First-principles data

B2 RuHf (space group Pm-3m, cubic) by DFT-HSE06 -> formation energy -1.04 eV per atom [observed: formation enthalpy -184 kJ/mol (by calorimetry)]
CuSiO3·H2O (space group R-3, rhombohedral) by r2SCAN+rVV10 -> isotropic shear modulus 43.6 GPa, isotropic Young's modulus 114 GPa, isotropic Poisson's ratio 0.312, elastic constant C11 162 GPa, elastic constant C12 76.6 GPa, elastic constant C13 64.0 GPa
Cu2CeSi2 (space group I4/mmm, tetragonal) by HSEsol -> lattice constant a 4.065 Å, lattice constant c 9.854 Å [observed: a = 4.103, c = 9.926 Å (ThCr2Si2 type, polycrystal, cast sample, <200 ppm Fe, X-ray Guinier powder)]
rock salt SrS by BEEF-vdW (remark: without LO-TO splitting) -> highest zone-center phonon frequency 170 cm⁻¹ [observed: zone-centre TO phonon 194 cm⁻¹ (NaCl type)]